Task: estimate the PBEsol+SOC result for Mg2FeTaO6 (R3, #146) (remark: not the ground state).
Answer: maximum spin magnetic moment on a single atom 3.954 Bohr magnetons and magnitude of the largest atomic orbital magnetic moment 0.018 Bohr magnetons

Task: estimate the DFT (PBEsol) result for a (001) film of Au2Cu3 (about 15 Å thick, with Li for the outermost Au) (remark: doubtful).
Answer: electronic density of states near the Fermi level (within about 0.2 eV) 0.380 states/eV per atom

Q: What does HSE06 hybrid DFT give for substitutional aluminum on the gallium site (AlGa) in Ta2MoGa (P4/mmm, #123) (site fraction 1/8)?
A: The substitution energy is 0.03 eV.

Task: estimate the r2SCAN meta-GGA result for a neutral magnesium vacancy defect (VMg) (site 4 of 5) in Mg12RhIn3 (P4/mmm, #123) (32-atom simulation cell).
Answer: electronic density of states near the Fermi level (within about 0.4 eV) 0.413 states/eV per atom

Q: What does DFT (PBEsol) give for a neutral barium antisite on the strontium site (BaSr) in BaSr2Ag6 (P6/mmm, #191) (27-atom simulation cell)?
A: The electronic density of states near the Fermi level (within about 0.4 eV) is 0.395 states/eV per atom.

Q: What does SevenNet-l3i5 (machine-learned potential) give for Ru6Al5P (Immm, #71)?
A: The shear modulus (VRH average) is 60.76 GPa, the modulus of elasticity (Hill average) is 166.8 GPa, the ν (Hill average) is 0.372, the polycrystalline longitudinal elastic wave velocity vl is 6.109 km/s, the shear sound speed (polycrystalline) is 2.756 km/s and the θD from the mean sound velocity is 390.0 K.

Q: What does r2SCAN meta-GGA give for a neutral nickel vacancy defect (VNi) in Ni3Ga7 (Im-3m, #229) (40-atom simulation cell)?
A: The electronic density of states near the Fermi level (within about 0.4 eV) is 0.234 states/eV per atom.

Task: estimate the vdW-DF2 result for the (100) surface of LaO2 (P-1) (8.8 Å film).
Answer: electronic density of states near the Fermi level (within about 0.2 eV) 0.592 states/eV per atom

Task: estimate the HISS result for a 2D sheet of SnO (Pca21, #29) (1-layer).
Answer: computed band-gap energy 3.83 eV
Experimentally, SnO (P4/nmm) has an optical gap of 4.2 eV (nanostructure, 1 layer, electron energy-loss onset).

Task: estimate the DFT (PBEsol) result for NiHfAs2(001) (Pnma, #62) (slab thickness = 6.5 Å).
Answer: surface energy γ 1.43 J/m^2

Q: What does DFT-LDA give for SrN(110) (C2/m, #12) (slab thickness = 9.0 Å) (remark: doubtful: it includes the strain energy of another functional's geometry)?
A: The surface energy γ is 0.87 J/m^2.

Task: estimate the HSE06 hybrid DFT result for a neutral Sc vacancy in Y2Sc2In3N7 (C2/m) (42-atom cell, from the pure elements) (remark: doubtful: it includes the strain energy of another functional's geometry).
Answer: formation energy 11.07 eV

Q: What does DFT (PBEsol) give for ScTaN2(11-20) (P63/mmc, #194) (slab thickness = 4.6 Å)?
A: The electronic density of states near the Fermi level (within about 0.2 eV) is 0.563 states/eV per atom.

Q: What does WC give for substitutional sodium on the silver site (NaAg) in chalcopyrite AgInS2 (I-42d, #122) (dopant: Na, 25%)?
A: The computed widest band gap in the vicinity of the Fermi level is 0.633 eV and the computed HOMO-LUMO gap is 0.633 eV.
As measured, undoped AgInS2 (I-42d) has a band gap of 1.87 eV (300 K).

Q: What does r2SCAN meta-GGA give for substitutional cadmium on the zinc site (CdZn) in MgZnS2 (Pmn21, #31) (site fraction 1/16)?
A: The substitution energy is 0.33 eV.

Task: estimate the r²SCAN+SOC result for La substituting for Y in Y3Ni2AuIn3 (P31m) (1 in 9).
Answer: substitution energy 0.18 eV

Q: What does r2SCAN meta-GGA give for ScPd4ZnIn2 (Immm, #71)?
A: The atomic volume is 16.7 Å³/atom.

Task: estimate the r2SCAN meta-GGA result for PdNiCu4 (P4/mmm).
Answer: heat of formation -0.01 eV atom⁻¹

Q: What does DFT-LDA give for LaRh6Ge4 (P-6m2, #187)?
A: The electronic density of states near the Fermi level (within about 0.4 eV) is 0.420 states/eV per atom.

Task: estimate the mBEEF result for the (100) surface of CsCuSe (Cmcm) (5.4 Å film).
Answer: computed band-gap energy 1.52 eV

Task: estimate the DFT-LDA result for a neutral aluminum antisite on the yttrium site (AlY) in YAlN2 (P-4m2, #115) (32-atom simulation cell).
Answer: computed widest band gap in the vicinity of the Fermi level 1.244 eV and computed HOMO-LUMO gap 1.244 eV

Q: What does HISS+SOC give for the (110) surface of CdSiN2 (I-42d) (6.7 Å film)?
A: The computed Eg (direct) is 3.462 eV.

Q: What does HSE06 hybrid DFT give for a (110) film of Rh5CoAl4 (about 8 Å thick)?
A: The net spin moment is 0.31 μB per atom.

Q: What does optB88-vdW give for Ca3Sn2O7 (Cmc21)?
A: The computed widest band gap in the vicinity of the Fermi level is 2.775 eV and the computed HOMO-LUMO gap is 2.775 eV.

Task: estimate the PET-OMat-S+D3(BJ) (machine-learned potential) result for substitutional carbon on the nitrogen site (CN) in ThCdNAs (R-3m, #166) (site fraction 1/8).
Answer: substitution energy 3.64 eV

Task: estimate the DFT (PBEsol) result for Li2ZrF6(11-20) (P-31m, #162) (slab thickness = 5.0 Å).
Answer: surface energy γ 0.42 J/m^2

Q: What does TM give for a sheet of SnTiO3?
A: The E_vac − E_VBM is 5.47 eV.

Q: What does HSE06 hybrid DFT give for ScBi2S4Cl(010) (C2/m, #12) (slab thickness = 5.9 Å)?
A: The computed band-gap energy is 1.70 eV.

Task: estimate the rVV10 result for Al substituting for Ga (site 2 of 3) in In3Ga3SeTe5 (Cm) (1 in 9).
Answer: computed widest band gap in the vicinity of the Fermi level 0.347 eV and computed HOMO-LUMO gap 0.347 eV

Task: estimate the DFT (PBEsol) result for a (110)-oriented film of La2AgCu (roughly 8 Å in thickness, outermost Ag sites occupied by Li).
Answer: work function 3.10 eV

Q: What does DFT (PBEsol) give for Pb2SnSTe2 (P3m1, #156)?
A: The K0 is 49 GPa.

Q: What does HSE06 hybrid DFT give for Ga2AlBAs4(11-20) (R3m, #160) (slab thickness = 5.8 Å)?
A: The E_vac − E_VBM is 5.06 eV.